At the r2SCAN meta-GGA level, Pt2AgIn (I4/mmm) shows a ρ(300 K) for 8 nm × 8 nm wire from r2SCAN of 13.8 μΩ·cm.
According to r2SCAN meta-GGA, tetragonal MgIr$_{4}$Al$_{3}$ (P4/mmm, no. 123) has a ΔE$_{f}$ of -0.95 eV/atom.
According to r2SCAN meta-GGA, L10 CoPt (P4/mmm, no. 123) has a maximum local magnetic moment of 2.20 μB, a magnetisation μ$_{0M}$ of 1.07 T, a magnitude of the spin polarization at the Fermi level of 59 % and a ferromagnetic stabilization energy relative to the lowest competing magnetic order of 25 meV per magnetic atom. Experimentally, it has an ordered moment of 1.7 μB (for Co, on a powder) and a net moment of 1.2 μB/atom.
According to r2SCAN+rVV10, tetragonal K$_{3}$VO$_{4}$ (I-42m, no. 121) (remark: with a line 86% as strong at 299 cm⁻¹) has a phonon frequency ω of the strongest Raman-active mode with 120 < ω < 400 cm⁻¹ of 386 1/cm.
According to r2SCAN+rVV10, Cs2RbKCl4 (P4/mmm) has a ρ of 3.53 g/cm3, a decomposition energy ΔE$_{d}$ (compound minus competing phases) of 34 meV/atom and a cohesive energy per atom of 3.35 eV/atom.
According to r2SCAN meta-GGA, Ca2B6O11 (P21/c) has an atomic volume of 9.7 Å³/atom.
According to r2SCAN meta-GGA, tetragonal SrPd$_{2}$Cd$_{2}$ (I4/mmm, no. 139) has a width of the photon-energy range with indefinite permittivity of 0.00 eV, a C*$_{ab}$ of 8, a L* value of 82, a colour coordinate a* of 1, a CIELAB b* of 8 and a plasma energy (minimum over polarisation directions) of 4.33 eV.
According to HSE06 hybrid DFT, orthorhombic Li$_{5}$AgAs$_{2}$ (Pmmn, no. 59) has a ΔE$_{f}$ of -0.68 eV/atom.
At the r2SCAN+D4 level, orthorhombic W$_{2}$O$_{3}$Cl$_{6}$ (Cmm2, no. 35) shows an atomic volume of 25.9 Å³/atom.
At the r2SCAN meta-GGA level, double perovskite Cs$_{2}$KBiCl$_{6}$ shows a high-frequency relative permittivity of 2.76.
According to r2SCAN meta-GGA, HfPtSn (F-43m) has a computed direct band gap of 2.18 eV.
According to r2SCAN meta-GGA, monoclinic NaLi$_{2}$Br$_{3}$ (Cc, no. 9) has a high-frequency relative permittivity of 2.55, a minimum optical phonon frequency at q = 0 of 44 1/cm, a highest phonon frequency at Γ with the non-analytical term correction of 381 1/cm and a mean polar phonon frequency of 154 1/cm.